Simulation summary

compound  space group  system  functional  remark  result  experiment
magnesium germanium nitride (MgGeN2)  No. 160  -  MACE-MPA-0+D3(BJ) (machine-learned potential)  -  formation enthalpy -0.55 eV/atom  -
Mg3ZnO4  No. 12  -  PET-OMat-S (machine-learned potential)  without LO-TO splitting  ω_max(Γ) 540 cm⁻¹  -
MnCo2NiAl4  No. 65  Cmmm ordered phase, 43% dissimilar pairs  PBEsol  -  calculated E_g 0.00 eV  -
ScNbB4  No. 191  -  WC  -  mean density of states in a window of roughly ±0.2 eV centred on E_F 0.157 states/eV per atom; G_Hill 244.4 GPa; Young's modulus E in the Hill approximation 551.9 GPa; single-crystal elastic constant C11 618.9 GPa; single-crystal elastic constant C12 58.33 GPa; single-crystal elastic constant C13 112.5 GPa  -
BN  P-6m2  +0.75% shear strain between [1-100] and [0001]  GFN1-xTB (tight binding)  -  ΔE vs. the undeformed cell -0.001 meV/atom; shear stress 0.002 GPa  -
Ga2SiO5  No. 62  (010) plane strained biaxially by -3%, remaining dimensions unchanged  PBE  -  avg. NN distance r_NN 1.706 Å; distance from gallium to the closest atom in its first coordination shell 1.791 Å; longest Ga–neighbour distance in the first coordination sphere 1.999 Å  -
ZrSiC2  P3m1  -  PET-OMat-S (machine-learned potential)  without LO-TO splitting  ω_max(Γ) 811 cm⁻¹  -
Sn2GeSi7  No. 160  under biaxial strain of -3% in the (0001) plane  PBEsol  -  atomic volume 21.9 A^3/atom  -
BiSbSe3  -  two-dimensional crystal  PBE  -  CBM effective mass 0.12 m_e  -
Ti2N2O  Cmc21  -1.5% uniaxial strain along [100]  PBE  -  lattice constant a 9.942 Å; b-axis lattice constant 6.098 Å; c 5.494 Å; mass per unit volume 2.787 g/cc; avg. NN distance r_NN 1.854 Å; distance from nitrogen to the closest atom in its first coordination shell 1.908 Å  -
BaMnSb2  No. 139  -  PBE  not the ground state  mean density of states in a window of roughly ±0.2 eV centred on E_F 0.816 states/eV per atom; spin polarization P close to the Fermi level -17.12 %; maximum spin magnetic moment on a single atom 3.761 Bohr magnetons  ordered moment = 3.95 μB (for Mn, at 4 K, by neutron diffraction, on a single crystal)
Na2ZnHfO4  No. 12  +3.6% shear deformation between [010] and [100]  PBE0  -  calculated smallest direct gap 5.801 eV  -